First-principles data

- Zr2NbB6 in R-3m: DFT-LDA mean density of states in a window of roughly ±0.2 eV centred on EF 0.211 states/eV per atom
- Rb2CoF6 in Fm-3m: DFT (PBEsol) (remark: doubtful) V/N 16.6 Å3/atom; vs measured: volume 16.82 Å³/atom (diffraction)
- LiYbAg2P2 in P-3m1: DFT (PBEsol) formation energy -0.62 eV/atom
- LaAuO3 in Ama2, on the lattice of LaCuO3: r2SCAN0 computed minimum direct band gap 4.640 eV
- Mg2GdAg in I4/mmm: PBEsol+SOC mean density of states in a window of roughly ±0.4 eV centred on EF 1.164 states/eV per atom, maximum atom-resolved spin moment 6.867 μ_B, maximum absolute local orbital moment 0.100 μ_B
- Rb2ZrBr6 in Fm-3m: HSE06 hybrid DFT computed minimum direct band gap 3.929 eV
- C26H8Br2F14N2O4 in P-1, at 2 GPa: rVV10 (remark: doubtful: two programs disagree under rVV10) average electron effective mass 2.12 m_e
- CuPtO3 in R-3: sX-LDA computed VBM–CBM gap 0.00 eV
- CuBiTe3 in Cmc21: MACE-MPA-0 (machine-learned potential) incompressibility 40 GPa
- ReRu2Sb in I4/mmm: DFT-LDA softest optical mode frequency at q = 0 (negative if unstable) 53.82 1/cm
- Mg3Gd2Co2 in C2/m: MACE-MPA-0 (machine-learned potential) V/N 21.2 Å3/atom
- Rh3Ni3Ru2Al8 in P4/mmm, -0.5% biaxial strain in the (001) plane: HSE06 hybrid DFT V/N 12.5 Å3/atom
- Ag8Li in P-3m1, on the lattice of Ag8Cu: r2SCAN meta-GGA mean density of states in a window of roughly ±0.2 eV centred on EF 0.261 states/eV per atom
- Ge8H19AlCl2N2 in P21: rVV10 computed VBM–CBM gap 2.71 eV
- CdScPdNi in P42/mmc: PET-OMat-S (machine-learned potential) E − E(F-43m ordering) 59.88 meV per atom
- TiMn2 in Fd-3m, spins tetrahedral: DFT (PBEsol) V/N 12.2 Å3/atom; vs measured: TiMn2 (P63/mmc): volume 13.27 Å³/atom (diffraction)